Computed values

formula & space group & case & theory & remark & result & experimental value \\
\hline
half-Heusler ZrPdSn & - & - & PBEsol+DMFT & - & maximum dynamically screened moment of a d shell in the paramagnetic state 0.006 Bohr magnetons; largest unscreened (instantaneous) d-shell local moment 0.806 Bohr magnetons & - \\
orthorhombic cobalt digermanide (CoGe₂) & Cmce & under biaxial strain of +1.5% in the (100) plane & PET-MAD-S 1.6 (machine-learned potential) & - & minimum optical phonon frequency ω_min at the Γ point (imaginary modes negative) 104.0 cm^-1 & - \\
triclinic SeTe₂ & P1 & under biaxial strain of +0.5% in the (001) plane & r2SCAN+D3(BJ) & - & minimum optical phonon frequency ω_min at the Γ point (imaginary modes negative) 46.08 cm^-1 & - \\
Sc6P3TeSe2 & C2/m & - & hybrid DFT (HSE06) & - & computed VBM–CBM gap 0.0 eV & - \\
beta-WB & Cmcm & +2.4% uniaxial strain along [010], other dimensions held & HISS & - & computed VBM–CBM gap 0.0 eV & unstrained WB (β, orthorhombic Bf CrB-type, Cmcm): band gap = 0 eV (metallic, no gap) \\
rhombohedral ordered GeS₀.₅Te₀.₅ & R3m & 2 GPa & hybrid DFT (HSE06) & - & computed Eg^dir 0.777 eV & - \\
monoclinic ordered Zn₀.₅Cd₀.₂₅Hg₀.₂₅S₀.₇₅Se₀.₂₅ & Pm & under biaxial strain of +2.4% in the (001) plane & hybrid DFT (HSE06) & - & volume per atom 24 A^3/atom & - \\
tetragonal LaVO4 & I41/amd & at 3 GPa & DFT (PBEsol) & - & volume per atom 15 A^3/atom & LaVO4 (P21/c) at ambient pressure: volume = 13.90 Å³/atom (293 K, diffraction) \\
Re2S2TeSe & Imm2 & - & LAK & - & volume per atom 21 A^3/atom & - \\
orthorhombic Mg₂Ir₂Al & Immm & - & DFT (PBEsol) & without LO-TO splitting & ω_max(Γ) 420 cm^-1 & - \\
tetragonal Mg₂PtRhCu₄ & I4/mmm & - & DFT (PBEsol) & - & electronic density of states near the Fermi level (within about 0.2 eV) 0.309 states/eV per atom & - \\
tetragonal SrCaCd & P4/nmm & - & DFT (PBEsol) & - & volume per atom 36 A^3/atom & - \\
In2GaN3 & P-3m1 & at 20 GPa & DFT (r2SCAN) & - & unit cell dimension a 3.108 Å; unit-cell edge length c 7.648 Å; ρ 8.861 g/cm^3; mean distance to the closest neighbouring atom 2.178 Å; minimum first-shell coordination distance d_min of In 2.237 Å; longest In bond length in the first coordination shell 2.252 Å & - \\
orthorhombic ordered Ta₁.₅Nb₀.₅Ni & Amm2 & - & hybrid DFT (HSE06) & - & electronic density of states near the Fermi level (within about 0.4 eV) 0.671 states/eV per atom; Γ-point frequency of the computational cell's topmost phonon branch 241.1 cm^-1; alloy formation enthalpy from the Fmmm parent compounds Ta₂Ni and Nb₂Ni -0.449 meV atom⁻¹ & - \\
trigonal K₃Ta₂PO₉ & P3̄m1 & - & GW (G₀W₀@HSE06) & - & computed VBM–CBM gap 4.3 eV & - \\
rhombohedral Cr₂CP₂ & R3̄m & - & PBEsol+DMFT & - & maximum dynamically screened moment of a d shell in the paramagnetic state 0.442 Bohr magnetons; largest unscreened (instantaneous) d-shell local moment 1.960 Bohr magnetons; quasiparticle mass renormalization 1.386 & - \\
monoclinic Sr₂N₂H & C2/c & - & DFT (r2SCAN) & - & ΔEf -0.7 eV/atom & - \\
B2 MgLa & - & - & AM05 & - & volume per atom 30 A^3/atom & volume = 31.05 Å³/atom (diffraction) \\
rhombohedral ordered Rb₀.₅Na₀.₅Br & R3̄m & - & BEEF-vdW & without LO-TO splitting & ω_max(Γ) 137 cm^-1 & - \\
tetragonal B₂PAs & P4̄m2 & under biaxial strain of +0.75% in the (100) plane & optB86b-vdW & - & E_strained − E_unstrained 1.664 meV atom⁻¹; half-trace of the in-plane stress tensor (compression negative) 2.816 GPa & - \\
monoclinic Y₂Zn₃Al & Cm & - & DFT (PBEsol) & - & bulk modulus B0 76 GPa & - \\
Cu2HgSiSe3S & Cm & - & DFT (r2SCAN) & - & orientationally averaged effective hole mass (harmonic average) 0.267 mₑ; Γ-point frequency of the computational cell's topmost phonon branch 462.9 cm^-1; alloy formation enthalpy from the I4̄2m parent compounds Cu₂HgSiS₄ and Cu₂HgSiSe₄ 2.892 meV atom⁻¹ & - \\
monoclinic Ir₄Cu₅Pd & P2/m & - & PET-MAD-S 1.6 (machine-learned potential) & - & S-wave velocity of the polycrystalline material 2.608 km/s; Debye temperature from elastic constants 366.1 K & - \\
monoclinic ordered Hg₀.₂₅Zn₀.₅Cd₀.₂₅Te & Pm & - & DFT (r2SCAN) & - & volume per atom 32 A^3/atom & - \\